Computed values

C8H5ClP4 [P-1] / SOGGA (remark: doubtful: it includes the strain energy of another functional's geometry) / E_form 0.26 eV atom⁻¹
CrGeAl2 [I4/mmm] / PET-OMat-S (machine-learned potential) / bulk modulus B 105 GPa
rock-salt InP [Fm-3m] / r²SCAN+D3(BJ) / cell volume per atom 20.3 Å³ per atom [experimental value: InP (F-43m): volume = 25.27 Å³/atom (diffraction)]
MoPtS6Sn [P3m1] / SCAN / near-Fermi-level density of states (DOS, window half-width ≈ 0.2 eV) 0.170 states/eV per atom
Bi3In4PS4 [Cm] / PET-OMAD-S (machine-learned potential) (remark: without LO-TO splitting) / top zone-centre optical mode 309 1/cm
Mn3Pt [Pm-3m], ↑↑↓ / r²SCAN+SOC / near-Fermi-level density of states (DOS, window half-width ≈ 0.2 eV) 0.595 states/eV per atom / maximum local spin moment 3.544 Bohr magnetons / magnitude of the largest atomic orbital magnetic moment 0.024 Bohr magnetons [experimental value: Mn3Pt (Pm-3m): ordered moment = 3 μB (for Mn, give or take 0.3, at 77 K, by neutron diffraction, on a powder)]
Mg2O8Si2Sn [C2/m] / mBJ / theoretical band gap 5.69 eV
CuGa4Ni2Pt [P4mm] / RPA@r²SCAN / E_form -0.31 eV atom⁻¹
Fe4NiPd3 [I4/mmm] / SevenNet-l3i5 (machine-learned potential) / min. optical phonon freq. at Γ (imag. as negative) 50.61 1/cm
Ce2S2Te [P-3m1] / r2SCAN meta-GGA / maximum local spin moment 0.965 Bohr magnetons
Cd2Cs2KMg2RbSb4 [Fmm2], +1.2% strain applied along the [100] axis / LAK / theoretical band gap 0.59 eV
Cl2H4MnO2 [C2/m], -1.5% strain applied along the [001] axis / CHGNet 0.3.0 (machine-learned potential) (remark: not the ground state; doubtful: it relaxed to a cell whose proportions differ from the given one's by over 8%) / strain energy per atom 0.182 meV/atom / σ_uniaxial (tensile > 0) -0.254 GPa
C20H18N4 [P-1] / r²SCAN+D3(BJ) / theoretical lowest direct band-gap energy E_dir 2.094 eV
Ba3Co [Cmmm] / MACE-MPA-0 (machine-learned potential) (remark: without LO-TO splitting) / top zone-centre optical mode 110 1/cm
BaGe4O9 (barium tetragermanate) [P321], +1.6% isotropic strain within the (11-20) plane / HSE06 hybrid DFT / theoretical band gap 5.12 eV
CuPtSn6 [R-3] / HSE06 hybrid DFT / theoretical band gap 0.00 eV